Compound; Space group; System; Theory; Remark; Result; measured
rhombohedral ruthenium tin silicide Ru4SnSi3; R3; -; B3PW91; doubtful: the step to a band edge, which was taken from another method's bands, may not hold here; theoretical band gap 0.98 eV; -
alabandite (MnS); -; -; PBE; not the ground state; "density of states within about 0.2 eV of the Fermi level 0.526 states/eV per atom; mean Fermi velocity 5.456 10⁵ m/s; spin polarisation near the Fermi level -5.47 %; largest spin moment on one atom 4.078 μB; resistivity times mean free path, ρλ (mean over directions) 10.85 10⁻¹⁶ Ω m²"; ordered moment = 5 μB (α, for Mn, 4.2 K)
triclinic calcium copper vanadium fluoride Ca2CuVF10; P-1; -; r2SCAN; -; largest spin moment on one atom 0.970 μB; -
orthorhombic vanadium tungsten selenide VWSe4; Cmmm; in the NbWSe4 lattice; LDA; -; "density of states within about 0.2 eV of the Fermi level 0.890 states/eV per atom; spin polarisation near the Fermi level 15.55 %; largest spin moment on one atom 0.550 μB"; -
cubic rubidium zirconium selenide Rb4ZrSe4; P-43m; (110) in-plane biaxial strain of +2%; PBE; doubtful; hole mass (harmonic mean over directions) 3.817 m_e; -
Cs2SiF6; Fm-3m; +2% uniaxial strain along [111]; PBEsol; -; "energy relative to the unstrained cell 0.457 meV/atom; uniaxial stress, positive in tension 0.365 GPa"; -
tetragonal tantalum molybdenum carbide TaMoC2; P4/mmm; -; MACE-MPA-0 (machine-learned potential); -; "shear modulus (Hill average) 184.4 GPa; Young's modulus (Hill average) 476.7 GPa; elastic constant C11 626.2 GPa; elastic constant C12 319.2 GPa; elastic constant C13 208.2 GPa; elastic constant C33 722.1 GPa"; -
NaCaAsO4; Pnma; +4.5% biaxial strain in the (001) plane; PBE; -; theoretical band gap 3.56 eV; -
rhombohedral copper niobium oxide CuNbO3; R-3c; -; PBEsol; -; formation energy -1.95 eV per atom; -
Hg7S2Se5; R3m; -; MACE-MPA-0 (machine-learned potential); -; formation energy -0.19 eV per atom; -
rhombohedral intermetallic NiCu5Al2; R-3m; -; EAM (force field); -; bulk modulus 116 GPa; -
trigonal Hf3S4Se2; P-3m1; -; optB88-vdW; doubtful: it includes the strain energy of another functional's geometry; formation energy -1.73 eV per atom; -
hexagonal TiBaO3; -; -; HSE06; -; theoretical band gap 3.26 eV; TiBaO3 (tetragonal perovskite): band gap = 3.2 eV (approximate value)
SnPO3; P21/c; -; PBE; -; hole mass (harmonic mean over directions) 1.237 m_e; -
rhombohedral magnesium cadmium zinc oxide Mg2CdZn2O5; R3m; uniaxially strained by -1.5% along [0001]; HSE06; -; theoretical band gap 2.12 eV; -
hexagonal Mo3WS6Se2; P-6m2; uniaxially strained by +1.5% along [11-20]; PBE+D3(BJ); -; "hole mass (harmonic mean over directions) 0.753 m_e; energy relative to the unstrained cell 2.429 meV/atom; uniaxial stress, positive in tension 3.012 GPa"; -
InAlO3; Imma; -2% biaxial strain in the (010) plane; PBE; -; "lattice constant a 5.202 Å; lattice constant b 7.734 Å; lattice constant c 5.007 Å; density 6.257 g/cm³; mean distance to the nearest neighbour 1.940 Å; shortest distance from O to its first shell of neighbours 1.875 Å"; -
Co; Fm-3m; -; PBEsol; -; "density of states within about 0.2 eV of the Fermi level 1.145 states/eV per atom; mean Fermi velocity 3.738 10⁵ m/s; spin polarisation near the Fermi level -73.58 %; shear modulus (Hill average) 115.3 GPa; Young's modulus (Hill average) 298.6 GPa; elastic constant C11 333.0 GPa"; "Young's modulus = 199.7 GPa (β (fcc), 298 K), C11 = 225 GPa (298 K); Co (P63/mmc): shear modulus = 75 GPa"
ScYSi2O7; C2; -; PBE; without LO-TO splitting; highest zone-center phonon frequency 1026 cm⁻¹; -
M'-TaYO4; -; -; BLYP; -; mean electron effective mass 1.90 electron masses; -
tetragonal intermetallic MnFe2CoNi8; P4mm; -; PET-OMat-S (machine-learned potential); without LO-TO splitting; highest zone-center phonon frequency 284 cm⁻¹; -
TiMo; Pm-3m; on the lattice of WMo; LDA; -; theoretical band gap 0.00 eV; -
wurtzite SiGe; -; -; PBEsol; -; formation energy 0.04 eV per atom; -
alpha-CsCl; Pm-3m; +1.5% biaxial strain in the (001) plane, other dimensions held; LDA; -; "energy relative to the unstrained cell 2.401 meV/atom; mean in-plane stress, positive in tension 0.835 GPa"; -